Computed values

We ran r2SCAN on a free-standing 2D crystal of H2MnO2 (biaxially strained in plane by +2%) and found that its lowest optical phonon at the zone centre (negative if imaginary) is 209.1 cm⁻¹.
Experimentally, PbZrO3 (Pbam) has an electronic permittivity of 4.8 and a refractive index of 2.18 (at 589 nm, middle principal value). We ran PBE on cubic PbZrO3 and found that its lowest optical phonon at the zone centre (negative if imaginary) is -124.2 cm⁻¹, its mean electronic relative permittivity is 6.791, its long-wavelength refractive index (mean over directions) is 2.606 and its birefringence (extraordinary less ordinary index) is 0.000.
When WRu [P-6m2] is calculated with r2SCAN, the lowest optical phonon at the zone centre (negative if imaginary) is 115.6 cm⁻¹.
We ran LDA on dhcp Au and found that its lowest optical phonon at the zone centre (negative if imaginary) is 37.49 cm⁻¹.
When cubic RuSi2 [Fm-3m] is calculated with PBEsol, the lowest optical phonon at the zone centre (negative if imaginary) is 266.7 cm⁻¹.
When trigonal GeSi5 [P-3m1] is calculated with GFN1-xTB (tight binding), the lowest optical phonon at the zone centre (negative if imaginary) is 47.72 cm⁻¹.
When rhombohedral BaAl2TiO6 [R32] is calculated with SevenNet-l3i5+D3(BJ) (machine-learned potential), the lowest optical phonon at the zone centre (negative if imaginary) is -309.2 cm⁻¹.
When rhombohedral NaAlSSe [R3m] is calculated with LDA, the lowest optical phonon at the zone centre (negative if imaginary) is 44.82 cm⁻¹.
When tetragonal ZrGeO4 [I-4m2] is calculated with PBEsol, the lowest optical phonon at the zone centre (negative if imaginary) is 153.3 cm⁻¹, the mean electronic relative permittivity is 4.423, the long-wavelength refractive index (mean over directions) is 2.103 and the birefringence (extraordinary less ordinary index) is 0.021.
We ran MACE-MPA-0 (machine-learned potential) on beta-tin Ge [I41/amd] and found that its lowest optical phonon at the zone centre (negative if imaginary) is 79.65 cm⁻¹.
When enargite-type Cu3PS4 is calculated with r2SCAN, the lowest optical phonon at the zone centre (negative if imaginary) is 67.65 cm⁻¹, the mean electronic relative permittivity is 8.652 and the long-wavelength refractive index (mean over directions) is 2.941.
When orthorhombic PtAgCuNi [Pmmm] is calculated with PET-OMat-S (machine-learned potential), the lowest optical phonon at the zone centre (negative if imaginary) is -36.86 cm⁻¹.
We ran WC on cubic MgTiO3 [Pm-3m] and found that its lowest optical phonon at the zone centre (negative if imaginary) is -247.7 cm⁻¹.
We ran Stillinger-Weber (force field) on trigonal Hg6S3Se2Te [P3m1] and found that its lowest optical phonon at the zone centre (negative if imaginary) is 22.46 cm⁻¹.
We ran PET-OMat-S (machine-learned potential) on monoclinic BaPI [Cc] (+0.8% (010) biaxial strain) and found that its lowest optical phonon at the zone centre (negative if imaginary) is 30.51 cm⁻¹.
When BiNbO4 [Cmmm] is calculated with PET-OMAD-S (machine-learned potential), the lowest optical phonon at the zone centre (negative if imaginary) is -145.9 cm⁻¹.
When Hf2AgCd [P4mm] (-1.5% biaxial strain in the (001) plane) is calculated with PET-OMAD-S (machine-learned potential), the lowest optical phonon at the zone centre (negative if imaginary) is 81.23 cm⁻¹.
We ran PBEsol on monoclinic In2GaPAs2 [Cm] and found that its lowest optical phonon at the zone centre (negative if imaginary) is 56.17 cm⁻¹.
When Pb2HfTiS6 [Pmm2] is calculated with SevenNet-0 (machine-learned potential) (remark: doubtful: it relaxed to a cell whose proportions differ from the given one's by over 8%), the lowest optical phonon at the zone centre (negative if imaginary) is -26.35 cm⁻¹.
We ran PET-OMat-S (machine-learned potential) on orthorhombic TiWO5 [Amm2] and found that its lowest optical phonon at the zone centre (negative if imaginary) is -364.5 cm⁻¹.
When rhombohedral MgAs2TiS6 [R3] is calculated with PET-OMat-S (machine-learned potential), the lowest optical phonon at the zone centre (negative if imaginary) is 68.80 cm⁻¹.
When calcite-type InBO3 [R-3c] is calculated with MACE-MPA-0 (machine-learned potential), the lowest optical phonon at the zone centre (negative if imaginary) is 146.9 cm⁻¹.
Experiment gives LaAlO3 (R-3c) a refractive index of 2 (single crystal, at 611 nm). Experiment gives LaAlO3 (perovskite, R-3c) an electronic permittivity of 4.51 (single crystal, FTIR reflectivity with factorized TO-LO fit). When cubic perovskite LaAlO3 is calculated with PBE, the lowest optical phonon at the zone centre (negative if imaginary) is 134.7 cm⁻¹, the mean electronic relative permittivity is 4.812, the long-wavelength refractive index (mean over directions) is 2.193 and the birefringence (extraordinary less ordinary index) is 0.000.
We ran MACE-MPA-0+D3(BJ) (machine-learned potential) on trigonal SnHfSi2O8 [P3m1] and found that its lowest optical phonon at the zone centre (negative if imaginary) is -213.0 cm⁻¹.